First-principles data

Q: What does DFT-HSE06 give for O2 Sr1 (space group #139)?
A: The theoretical energy band gap is 4.59 eV.

Q: What does HSE06+D3 give for zincochromite (ZnCr2O4)?
A: The theoretical energy band gap is 4.62 eV.

Q: What does BLYP give for half-Heusler TiPtSn (space group #216)?
A: The theoretical energy band gap is 0.74 eV.

Task: estimate the B3LYP result for Eu3Fe5O12 (space group Ia-3d).
Answer: theoretical energy band gap 2.56 eV

Experiment gives Na1 O6 Sc1 Se2 (Pnma) an optical gap of 5.5 eV (298 K, UV-vis diffuse reflectance).
Q: What does PBE0 give for Na1 O6 Sc1 Se2 (space group #62)?
A: The theoretical energy band gap is 6.22 eV.

Q: What does DFT-PBEsol give for AsSeI (space group P21/c)?
A: The theoretical energy band gap is 1.05 eV.

Q: What does HSE06+D3 give for Cs2PdSe8 (space group I41/acd)?
A: The theoretical energy band gap is 2.09 eV.

Experiment gives BiOBr (P4/nmm) a band gap of 2.64 eV (PbFCl type).
Q: What does an optimally tuned hybrid with spin-orbit coupling give for tetragonal BiOBr (space group #129) (on the r2SCAN+rVV10 structure)?
A: The theoretical energy band gap is 3.27 eV.

Q: What does HSE06+D3 give for chernovite (YAsO4)?
A: The theoretical energy band gap is 6.31 eV.

Task: estimate the DFT-HSE06 result for S11 Ta2 Tl4 (space group #2).
Answer: theoretical energy band gap 2.34 eV

Task: estimate the HISS result for Na3VB6O13 (space group P212121) (on the r2SCAN structure).
Answer: theoretical energy band gap 5.94 eV

Task: estimate the BEEF-vdW result for Bi1 Er1 Pd1 (space group #216) (remark: 4f levels left out).
Answer: theoretical energy band gap 0.00 eV

In the lab, NaInO2 (R-3m) shows a band gap of 3.9 eV (rhombohedral delafossite, powder, diffuse reflectance spectroscopy).
Task: estimate the G0W0 from HSE06 result for NaInO2 (space group R-3m) (on the r2SCAN structure).
Answer: theoretical energy band gap 4.68 eV

Experimentally, As1 S2 Tl1 (P21/c) has a band gap of 1.8 eV (lorandite).
Q: What does r²SCAN0 give for As1 S2 Tl1 (space group #14) (on the r2SCAN+rVV10 structure)?
A: The theoretical energy band gap is 3.00 eV.

When Ga2 O4 Sr1 (phase not stated) is measured, the optical gap is 4.7 eV (optical absorption).
Task: estimate the HSEsol result for Ga2 O4 Sr1 (space group #14).
Answer: theoretical energy band gap 4.96 eV

Q: What does DFT-HSE06 give for tetragonal spinel Mn3O4 (on the r2SCAN+U structure)?
A: The theoretical energy band gap is 2.77 eV.

Task: estimate the DFT-r2SCAN result for Ag5 Cs1 Te3 (space group #136).
Answer: theoretical energy band gap 0.25 eV

When Dy4 Ga1 S9 Sb1 (Aea2) is measured, the band gap is 2.58 eV (orthorhombic).
Q: What does B3LYP give for Dy4 Ga1 S9 Sb1 (space group #41) (on the r2SCAN structure) (remark: 4f levels left out)?
A: The theoretical energy band gap is 3.54 eV.

Task: estimate the PBE0 result for Li2ZnGe (space group F-43m) (on the r2SCAN structure).
Answer: theoretical energy band gap 0.94 eV

Q: What does PBE0 give for K2CuNbS4 (space group Fddd) (on the r2SCAN+rVV10 structure)?
A: The theoretical energy band gap is 3.71 eV.

In experiments on Y2SiO5 (C2/c), the optical gap is 6.69 eV (8 K).
Task: estimate the G0W0 from r²SCAN result for X2-Y2SiO5 (on the r2SCAN structure).
Answer: theoretical energy band gap 7.30 eV

Experiment gives Cl1 In1 S4 Sb2 (C2/m) a band gap of 1.8 eV (UV-vis diffuse reflectance).
Task: estimate the DFT-HSE06 result for Cl1 In1 S4 Sb2 (space group #12).
Answer: theoretical energy band gap 2.29 eV

Measurements on La2 O6 S1 (C2/c) find a band gap of 5.3 eV (monoclinic).
Task: estimate the r²SCAN0 result for La2 O6 S1 (space group #15).
Answer: theoretical energy band gap 7.93 eV

As measured, Bi2ZnB2O7 (phase not stated) has a band gap of 3.03 eV.
Task: estimate the G0W0 from r²SCAN, plus r²SCAN's shift by spin-orbit coupling result for Bi2ZnB2O7 (space group Pba2) (on the r2SCAN structure).
Answer: theoretical energy band gap 4.06 eV